DFT results

Formula, Symmetry, System, observed, Theory, Remark, Result
AuGaSTe, "I212121, no. 24", -, -, r2SCAN meta-GGA, -, energy of formation -0.32 eV/atom
ScV5, "Cmmm, no. 65", fixed ScMo5 cell, -, DFT (PBEsol), -, lowest optical phonon at the zone centre (negative if imaginary) 69.41 cm⁻¹
rh-In2O3, -, (11-20) plane strained biaxially by -1.5%, unstrained In2O3 (R-3c): volume 12.61 Å³/atom (diffraction), DFT (PBEsol), -, volume 12.5 Å³/atom
Zn4SSeTe2, "Cm, no. 8", -, -, Stillinger-Weber (force field), -, shear modulus (Hill average) 34.56 GPa; Young's modulus (Hill average) 91.48 GPa; Poisson's ratio (Hill average) 0.324; longitudinal speed of sound in a polycrystal 5.036 km/s; transverse speed of sound in a polycrystal 2.572 km/s; elastic Debye temperature 293.6 K
dhcp Pd, -, "ε_[11-20] = +1.6%, uniaxial", -, DFT (PBEsol), -, "density of states within about 0.2 eV of the Fermi level 2.152 states/eV per atom; mean Fermi velocity 2.385 10⁵ m/s; energy relative to the unstrained cell 1.413 meV/atom; uniaxial stress, positive in tension 1.737 GPa"
NaLi2N, "I-4m2, no. 119", -, -, DFT (PBEsol), -, density 1.512 g/cm³; mean distance to the nearest neighbour 2.058 Å; lattice constant a 3.694 Å; lattice constant c 8.188 Å; mean distance from the Li site to its first shell of neighbours 1.905 Å
ScCu3, "P63/mmc, no. 194", -, -, MACE-MPA-0 (machine-learned potential), -, energy of formation -0.17 eV/atom
Ta2W4Mo, R-3m, +1.6% uniaxial strain along [0001], -, WC, -, theoretical band gap 0.00 eV
AgNCO, "Cmcm, no. 63", "+1.6% (010) biaxial strain, out-of-plane dimension fixed", -, r²SCAN+D3(BJ), -, mean distance to the nearest neighbour 1.434 Å; shortest distance from N to its first shell of neighbours 1.177 Å; longest distance from N to its first shell of neighbours 1.229 Å
YIn5O9, "Cm, no. 8", -, -, DFT-LDA, -, mean electron mass 0.20 m_e
Pb3Sn3S2Se4, P-3m1, -, -, HSE06 hybrid DFT, -, theoretical band gap 0.18 eV
BaTa2O6, "P-31m, no. 162", -, -, PET-OMAD-S (machine-learned potential), -, bulk modulus 96 GPa
MgZn2Se3, Cmc21, on the lattice of MgZn2S3, -, DFT (PBEsol), without LO-TO splitting, top optical phonon 358 cm-1
HgZnGe2Bi4, "I-4, no. 82", -, -, HSE12s, -, theoretical band gap 0.00 eV
Cd2MnS3, "P63mc, no. 186", fixed Cd2ZnS3 cell, -, PBEsol+DMFT, -, largest lasting moment of a d shell in the paramagnet 4.796 μB; largest instantaneous moment of a d shell 4.817 μB
Mg2Zn3Al, R-3m, -, -, r2SCAN meta-GGA, -, volume 16.7 Å³/atom